DFT results

With HSE06 hybrid DFT, we obtain for NH<sub>4</sub>Be<sub>2</sub>(BO<sub>3</sub>)F<sub>2</sub> in R3 a theoretical smallest valence-to-conduction band separation at the same k-point of 8.08 eV and a theoretical E<sub>gap</sub> with SO coupling of 8.05 eV. Measurements on NH4Be2(BO3)F2 (R32) find an optical gap of 8.12 eV (UV absorption edge).

Calculations on CuInCl<sub>4</sub> in I-4 with HSE06 hybrid DFT yield a theoretical smallest valence-to-conduction band separation at the same k-point of 2.89 eV and a theoretical E<sub>gap</sub> with SO coupling of 2.83 eV.

Calculations on NaCoMnSe3 in P21/m with HSE06 hybrid DFT yield a theoretical smallest valence-to-conduction band separation at the same k-point of 1.09 eV.

With HSE06 hybrid DFT, we obtain for C<sub>7</sub>H<sub>16</sub>N<sub>8</sub>O<sub>4</sub>S<sub>2</sub> in C2 a theoretical smallest valence-to-conduction band separation at the same k-point of 4.32 eV and a theoretical E<sub>gap</sub> with SO coupling of 4.32 eV.

With HSE06 hybrid DFT, we obtain for monoclinic perovskite LaVO<sub>3</sub> a theoretical smallest valence-to-conduction band separation at the same k-point of 2.67 eV.

With HSE06 hybrid DFT, we obtain for RbKHgBr<sub>4</sub> in P2<sub>1</sub>/m a theoretical smallest valence-to-conduction band separation at the same k-point of 3.42 eV, a theoretical E<sub>gap</sub> with SO coupling of 3.35 eV and a theoretical minimum direct band gap with spin-orbit coupling of 3.35 eV.

Calculations on TlMgAsO<sub>4</sub>·6H<sub>2</sub>O in Pmn2<sub>1</sub> with HSE06 hybrid DFT yield a theoretical smallest valence-to-conduction band separation at the same k-point of 6.06 eV, a theoretical E<sub>gap</sub> with SO coupling of 5.71 eV and a theoretical minimum direct band gap with spin-orbit coupling of 5.79 eV.

With HSE06 hybrid DFT, we obtain for RaEuHfSnO<sub>6</sub> in F-43m a theoretical smallest valence-to-conduction band separation at the same k-point of 3.13 eV and a theoretical E<sub>gap</sub> with SO coupling of 2.85 eV.

Calculations on AcOAt in P4/nmm with HSE06 hybrid DFT yield a theoretical smallest valence-to-conduction band separation at the same k-point of 4.06 eV, a theoretical E<sub>gap</sub> with SO coupling of 3.07 eV and a theoretical minimum direct band gap with spin-orbit coupling of 3.07 eV.

Calculations on MgGe2Te3 in Immm with HSE06 hybrid DFT yield a theoretical smallest valence-to-conduction band separation at the same k-point of 0.99 eV, a theoretical E<sub>gap</sub> with SO coupling of 0.38 eV and a theoretical minimum direct band gap with spin-orbit coupling of 0.92 eV.

With HSE06 hybrid DFT, we obtain for TlSbSeS in P-1 a theoretical smallest valence-to-conduction band separation at the same k-point of 1.43 eV, a theoretical E<sub>gap</sub> with SO coupling of 1.18 eV and a theoretical minimum direct band gap with spin-orbit coupling of 1.39 eV.

Calculations on CoMn<sub>2</sub>O<sub>4</sub> in P1 with r²SCAN+U yield a theoretical smallest valence-to-conduction band separation at the same k-point of 0.81 eV.

With HSE06 hybrid DFT, we obtain for AlF3 in P4/nmm a theoretical smallest valence-to-conduction band separation at the same k-point of 10.03 eV and a theoretical E<sub>gap</sub> with SO coupling of 10.03 eV. Experiment gives AlF3 (R-3c) a band gap of 11.0 eV (approximate value).

With GW (G0W0 from r²SCAN), we obtain for CrN in P6<sub>3</sub>/mmc a theoretical smallest valence-to-conduction band separation at the same k-point of 1.50 eV, a theoretical E<sub>gap</sub> with SO coupling of 1.47 eV, a quasiparticle renormalization factor Z at the VBM of 0.69 and a quasiparticle weight at the conduction band minimum of 0.69.

With HSE06 hybrid DFT, we obtain for C12H16AgClN4O6 in P-421c a theoretical smallest valence-to-conduction band separation at the same k-point of 6.66 eV and a theoretical E<sub>gap</sub> with SO coupling of 6.59 eV.

Calculations on NaAc3Mn2O9 in P-3m1 with HSE06 hybrid DFT yield a theoretical smallest valence-to-conduction band separation at the same k-point of 4.21 eV and a theoretical E<sub>gap</sub> with SO coupling of 3.86 eV.

With HSE06 hybrid DFT, we obtain for PdP<sub>4</sub>F<sub>12</sub> in I-43m a theoretical smallest valence-to-conduction band separation at the same k-point of 5.99 eV and a theoretical E<sub>gap</sub> with SO coupling of 5.98 eV.

Calculations on Ca<sub>2</sub>(CN<sub>2</sub>)I<sub>2</sub> in C2/m with HSE06 hybrid DFT yield a theoretical smallest valence-to-conduction band separation at the same k-point of 4.99 eV, a theoretical E<sub>gap</sub> with SO coupling of 4.79 eV and a theoretical minimum direct band gap with spin-orbit coupling of 4.81 eV.

Calculations on CeB<sub>2</sub>O<sub>4</sub>F in Pbca with HSE06 hybrid DFT yield a theoretical smallest valence-to-conduction band separation at the same k-point of 4.66 eV.

With HSE06 hybrid DFT, we obtain for C<sub>9</sub>H<sub>5</sub>BrO<sub>2</sub> in P2<sub>1</sub> a theoretical smallest valence-to-conduction band separation at the same k-point of 4.05 eV and a theoretical E<sub>gap</sub> with SO coupling of 3.98 eV.

With HSE06 hybrid DFT, we obtain for LuSAt in Pmmn a theoretical smallest valence-to-conduction band separation at the same k-point of 2.98 eV, a theoretical E<sub>gap</sub> with SO coupling of 2.36 eV and a theoretical minimum direct band gap with spin-orbit coupling of 2.36 eV.

Calculations on Li<sub>4</sub>FeH<sub>6</sub> in R-3c with r2SCAN meta-GGA yield a theoretical smallest valence-to-conduction band separation at the same k-point of 2.02 eV.

With HSE06 hybrid DFT, we obtain for ordered K<sub>1.5</sub>Na<sub>0.5</sub>BO<sub>3</sub> in P-3m1 a theoretical smallest valence-to-conduction band separation at the same k-point of 2.05 eV.

With r²SCAN+rVV10, we obtain for CaMgBr<sub>4</sub> in P2/m a theoretical smallest valence-to-conduction band separation at the same k-point of 4.70 eV.

With r²SCAN+rVV10, we obtain for Li<sub>3</sub>IBr<sub>2</sub> in Cc a theoretical smallest valence-to-conduction band separation at the same k-point of 5.03 eV and a theoretical E<sub>gap</sub> with SO coupling of 4.81 eV.

With HSE06 hybrid DFT, we obtain for Co<sub>3</sub>Pa(BO<sub>3</sub>)<sub>4</sub> in C2 a theoretical smallest valence-to-conduction band separation at the same k-point of 2.01 eV and a theoretical E<sub>gap</sub> with SO coupling of 1.99 eV.

With HSE06 hybrid DFT, we obtain for RbHg<sub>2</sub>InF<sub>8</sub> in P-1 a theoretical smallest valence-to-conduction band separation at the same k-point of 4.24 eV, a theoretical E<sub>gap</sub> with SO coupling of 3.84 eV and a theoretical minimum direct band gap with spin-orbit coupling of 4.16 eV.

With HSE06 hybrid DFT, we obtain for Ag2O3 in Fdd2 a theoretical smallest valence-to-conduction band separation at the same k-point of 1.96 eV and a theoretical E<sub>gap</sub> with SO coupling of 1.74 eV.

With r²SCAN+U+rVV10, we obtain for CrSn<sub>3</sub>Br<sub>2</sub>Cl<sub>6</sub> in C2/m a theoretical smallest valence-to-conduction band separation at the same k-point of 1.23 eV and a theoretical E<sub>gap</sub> with SO coupling of 1.00 eV.

Calculations on RbTaBr<sub>6</sub> in F-43m with HSE06 hybrid DFT yield a theoretical smallest valence-to-conduction band separation at the same k-point of 2.78 eV, a theoretical E<sub>gap</sub> with SO coupling of 2.60 eV and a theoretical minimum direct band gap with spin-orbit coupling of 2.60 eV.

With HSE06 hybrid DFT, we obtain for C<sub>10</sub>H<sub>10</sub>BrClN<sub>2</sub>OS in P-1 a theoretical smallest valence-to-conduction band separation at the same k-point of 3.36 eV and a theoretical E<sub>gap</sub> with SO coupling of 3.30 eV.

With HSE06 hybrid DFT, we obtain for K2NiF4-type Ba<sub>2</sub>ZrO<sub>4</sub> a theoretical smallest valence-to-conduction band separation at the same k-point of 4.79 eV and a theoretical E<sub>gap</sub> with SO coupling of 4.60 eV.